[PBEsol] Ca2BiNbO6 (Amm2), on the lattice of Sr2BiNbO6: incompressibility = 33 GPa
[PW91] cubic perovskite sodium antimonate (remark: doubtful): mean density of states in a window of roughly ±0.2 eV centred on EF = 0.023 states/eV per atom
[Stillinger-Weber (force field)] Zn2SeTe (P3m1): incompressibility = 78 GPa
[PET-OMAD-S+D3(BJ) (machine-learned potential)] In3P2Sb (P3m1) (remark: without LO-TO splitting): top zone-centre optical mode = 325 cm⁻¹; vs experiment: In3P2Sb (alloy, F-43m): highest zone-centre phonon = 295 cm⁻¹ (film, room-temperature Raman scattering)
[r2SCAN] calcium titanium oxide (CaTiO3) (R3m): formation energy = -3.4 eV/atom; vs experiment: CaTiO3 (Pnma): formation enthalpy = -1660.6 kJ/mol (298 K)
[PBE0@PBE] high quartz (silicon dioxide): theoretical electronic band gap = 8.2 eV; vs experiment: SiO2 (quartz, P3121): band gap = 9.0 eV (approximate)
[PBEsol] YSc2GaN4 (I4/mmm), in the unit cell of YSc2InN4: lowest Γ-point phonon frequency excluding acoustic modes (imaginary reported as negative) = -170.3 cm⁻¹
[PBE] super-Cmcm indium(III) antimonide: mean density of states in a window of roughly ±0.4 eV centred on EF = 0.372 states/eV per atom
[r2SCAN+rVV10] InGaP2 (P3m1): formation energy = -0.4 eV/atom
[PBE] AlPb2TaO6 (Pmm2), in the unit cell of ScPb2TaO6 (remark: doubtful): direction-averaged hole mass mh (harmonic mean) = 0.669 m_0
[PBE] InGaSb2 (P3m1): lowest Γ-point phonon frequency excluding acoustic modes (imaginary reported as negative) = 31.73 cm⁻¹
[SevenNet-0 (machine-learned potential)] CuBiTe2 (R-3m) (remark: without LO-TO splitting): top zone-centre optical mode = 121 cm⁻¹
[LDA] TiSnTe4 (P2/m): mean density of states in a window of roughly ±0.2 eV centred on EF = 0.563 states/eV per atom
[LDA] CsTiSSe (Pmm2): average volume per atom = 31 A^3/atom
[MACE-MPA-0 (machine-learned potential)] delta-Pd2Al3: formation energy = -0.8 eV/atom
[PBE+U] Sr3CaNi2O6 (Cm): unit-cell edge length a = 13.20 Å, lattice constant b = 3.876 Å, c = 7.002 Å, ∠(a, c) of the conventional cell = 105.4 °
[AM05] BaCaTiNbO6 (P4mm), under 10 GPa pressure: DOS at the Fermi level = 0.196 states/eV per atom
[LDA] Ru2PS2Br (P2_1), +2.25% biaxial strain parallel to (001), zero out-of-plane strain: mean NN distance = 2.273 Å, distance from bromine to the closest atom in its first coordination shell = 2.483 Å, distance from bromine to the furthest atom in its first coordination sphere = 2.725 Å
[PBE+U] GdTi3F15 (R3m): formation energy = -3.8 eV/atom
[PBEsol] defect chalcopyrite cadmium indium telluride, ε_[001] = +0.8%, uniaxial: effective mass of electrons = 0.08 m_0; vs experiment: unstrained CdIn2Te4 (I-4): electron mass = 0.15 m_e (approximate, thermoelectric power)
[LDA] Na4HgP2 (R-3m): theoretical minimum direct band gap = 1.123 eV
[r2SCAN] MnGaAlO4 (Imma): net spin moment = 0.0 μB per atom
[PBE] WTiO4 (Cmmm), under +2.25% shear between [100] and [010]: mean density of states in a window of roughly ±0.2 eV centred on EF = 0.640 states/eV per atom, E(ε) − E(0) = 0.714 meV per atom, shear stress τ = 0.993 GPa
[optB88-vdW] MoReS3Se (P3m1), under biaxial strain of -1% in the (0001) plane: mean density of states in a window of roughly ±0.2 eV centred on EF = 0.362 states/eV per atom
[PBE] TiTaNi2Si4 (P2/m): average volume per atom = 14 A^3/atom
[PBE] rock-salt tin antimonide, ε_[111] = -1%, uniaxial (remark: doubtful): average Poisson strain = 0.392 %
[PBE] Mg3Mn4Al2 (P-1): unit-cell edge length a = 5.050 Å, lattice constant b = 5.061 Å, c = 12.73 Å
[PBE] PtAuIn2Ge2 (R-3m), ε_[11-20] = -0.8%, uniaxial: mean density of states in a window of roughly ±0.2 eV centred on EF = 0.397 states/eV per atom, E(ε) − E(0) = 0.068 meV per atom, stress along the uniaxial loading direction (positive for tension) = -0.218 GPa
[PET-OMat-S (machine-learned potential)] Fe4CdB4Pb (Cmmm), under 4 GPa pressure: average volume per atom = 11 A^3/atom
[PBEsol] barium pernitride (BaN2) (C2/c): average volume per atom = 18 A^3/atom; vs experiment: volume = 18.39 Å³/atom (295 K, diffraction)
[PBE] TiTaC2 (P4/mmm): elastic stiffness c13 = 113.5 GPa, elastic stiffness c33 = 651.1 GPa, elastic stiffness c44 = 194.0 GPa, ν_VRH = 0.200, polycrystalline longitudinal sound velocity = 7.709 km/s, S-wave velocity of the polycrystalline material = 4.719 km/s
[PET-OMat-S (machine-learned potential)] Mn3AgN (P-4m2), +2% biaxial strain parallel to (001), zero out-of-plane strain (remark: doubtful): E(ε) − E(0) = 9.758 meV per atom, average in-plane stress (tensile positive) = 5.871 GPa